DFT results

| Crystal | Symmetry | Functional | Result | expt. |
|---|---|---|---|---|
| silver aluminum diselenide | P-4m2, No. 115 | SG4 | V/N 24.0 A^3/atom | AgAlSe2 (I-42d): volume 23.83 Å³/atom (diffraction) |
| B2Ge3P2Si | C2, No. 5 | HSE06 | theoretical density 4.192 g/cc; average nearest-neighbor distance 2.111 Å; cell length a 11.29 Å; lattice parameter b 5.087 Å; length of lattice vector c 5.083 Å; conventional unit cell angle β 116.6 deg | - |